W2InC in P63/mmc | MS-PBEl | volume: 14.6 Å³/atom
ordered Hf$_{0.5}$Zr$_{0.5}$Ta$_{0.5}$Nb$_{0.5}$Sn in Ama2, No. 40 | rev-vdW-DF2 (remark: doubtful: it includes the strain energy of another functional's geometry) | energy relative to the C2 order: 0.184 meV/atom
Fe$_{2}$Si (diiron silicide) in P$\bar{3}$m1, No. 164, +0.8% uniaxial strain parallel to [0001] | DFT-PBEsol | energy relative to the unstrained cell: 0.821 meV/atom | uniaxial stress, positive in tension: 3.105 GPa
NpS in Fm-3m | DFT-HSE06 (remark: without LO-TO splitting) | highest zone-center phonon: 297 cm-1
CoSn2 in I4/mcm | SCAN+rVV10 | density of states within about 0.2 eV of the Fermi level: 0.449 states/eV per atom
LaNiO2 in P4/mmm | RPA@r²SCAN (remark: doubtful: it includes the strain energy of another functional's geometry) | formation energy: -2.31 eV/atom
CsRbAgSb in P2$_{1}$/m, No. 11 | DFT-r2SCAN | hole mass (harmonic mean over directions): 1.896 m_e
FeRuAg$_{2}$O$_{8}$ in I$\bar{4}$, No. 82 | DFT-r2SCAN | volume: 12.2 Å³/atom
ordered Ga$_{0.5}$Al$_{0.375}$In$_{0.125}$As$_{0.75}$Sb$_{0.25}$ in Cm, No. 8 | HSE12 | calculated band gap: 1.20 eV
Mn$_{2}$Zr$_{2}$CGe$_{2}$ in I4/mmm, No. 139 | DFT (LDA) | volume: 13.7 Å³/atom
Ba$_{2}$Au$_{4}$GaGe$_{3}$ in P$\bar{4}$m2, No. 115 | MS-B86bl | density of states within about 0.2 eV of the Fermi level: 0.458 states/eV per atom
InSeBr (indium selenobromide) in P6$_{3}$mc, No. 186 | HSE06+D3 | calculated band gap: 2.66 eV
Cs$_{3}$PoF in Pm$\bar{3}$m, No. 221 | DFT (LDA) | elastic constant C44: 11.22 GPa | Poisson's ratio (Hill average): 0.286 | longitudinal speed of sound in a polycrystal: 2.754 km/s | transverse speed of sound in a polycrystal: 1.508 km/s | elastic Debye temperature: 151.9 K
C$_{2}$Br$_{4}$ in P2$_{1}$/c, No. 14, pressure: 2 GPa | B1WC | calculated band gap: 4.34 eV
InGa$_{4}$AlP$_{6}$ in Pmm2, No. 25, +2% uniaxial strain parallel to [001] | B3PW91 | calculated smallest direct gap: 2.729 eV
CB$_{4}$Cl$_{6}$O in R3m, No. 160 | HSE06+D3 | volume: 23.0 Å³/atom [experiment: volume = 22.69 Å³/atom (292 K, diffraction)]
Mg$_{2}$ScWO$_{6}$ in R3, No. 146, ordered R3 structure with 12% unlike-atom pairs | DFT-PBEsol | volume: 11.6 Å³/atom
CoO6Sr2W in Fm-3m, #225 | WC | density of states within about 0.2 eV of the Fermi level: 0.432 states/eV per atom | spin polarisation near the Fermi level: -94.70 % | largest spin moment on one atom: 2.565 μB [experiment: CoO6Sr2W (P21/c): ordered moment = 2.35 μB (powder, for Co, 4 K, neutron diffraction)]
NbCo$_{2}$ in P6$_{3}$/mmc, No. 194, -0.5% uniaxial strain parallel to [0001] | DFT-PBEsol | volume: 12.2 Å³/atom [experiment: unstrained NbCo2 (Fd-3m): volume = 12.95 Å³/atom (diffraction)]
MgCd$_{2}$Sn$_{2}$S$_{5}$ in R$\bar{3}$m, No. 166, with the lattice vectors of MgCd$_{2}$Sn$_{2}$Se$_{5}$ | DFT (LDA) | calculated band gap: 0.48 eV
RhCu2Al4 in Cmmm, +2% biaxial strain in the (001) plane, other dimensions held | optB86b-vdW | density of states within about 0.2 eV of the Fermi level: 0.248 states/eV per atom
ScZrBi in I4/mmm, -1.5% biaxial strain in the (110) plane | vdW-DF2 | density of states within about 0.2 eV of the Fermi level: 1.306 states/eV per atom | energy relative to the unstrained cell: 4.760 meV/atom | mean in-plane stress, positive in tension: -1.979 GPa
Mg4Nb2S9 in P63/m | LAK (remark: doubtful: it includes the strain energy of another functional's geometry) | formation energy: -1.32 eV/atom
Ca$_{2}$ScBiO$_{6}$ in R$\bar{3}$, No. 148 | HSEsol | calculated band gap: 3.96 eV